Calculated properties

| Compound | Symmetry | Case | Functional | Remark | Result | lab value |
|---|---|---|---|---|---|---|
| V2Nb2Ba5O15 | #164 | - | PBE+U | - | largest spin moment on one atom 0.000 μB | - |
| Mn2SSe | #187 | uniaxial strain ε = -1% along [1-100] | LAK | - | largest spin moment on one atom 4.127 μB | - |
| CrI2 | P21 | +4.5% biaxial strain in the (010) plane | r²SCAN+D3(BJ) | - | largest spin moment on one atom 3.839 μB; energy relative to the unstrained cell 20.65 meV/atom; mean in-plane stress, positive in tension 2.084 GPa | unstrained CrI2 (Cmc21): ordered moment 2.95 μB (for Cr, 8 K, time-of-flight neutron powder diffraction) |
| Al15ZrEu4 | #166 | - | PBE+U | - | largest spin moment on one atom 6.670 μB | - |
| Mg2VAs2O9 | I4cm | - | r2SCAN meta-GGA | - | largest spin moment on one atom 1.080 μB | - |
| calcite-type VBO3 | R-3c | +1% biaxial strain in the (0001) plane | SCAN | - | largest spin moment on one atom 1.903 μB | - |
| Nb2V2Zn2O9 | #165 | - | PBE+U | - | largest spin moment on one atom 2.580 μB | - |
| Mn2LiS4 | #227 | - | DFT-LDA | - | largest spin moment on one atom 2.279 μB | - |
| FeMgClBr3 | - | nanosheet, ε_yy = +4%, other strain components zero, y in-plane and ⊥ shortest lattice vector | HSEsol | - | largest spin moment on one atom 3.624 μB | - |
| C14 Mn2Ta | - | - | DFT (PBE) | doubtful | largest spin moment on one atom 0.002 μB | - |
| rutile manganese(II) fluoride | - | - | DFT (PBE) | - | largest spin moment on one atom 4.155 μB | ordered moment 5.12 μB (for Mn, neutron powder diffraction) |
| CoZr2Si2 | #12 | - | DFT (PBE) | - | largest spin moment on one atom 0.000 μB | - |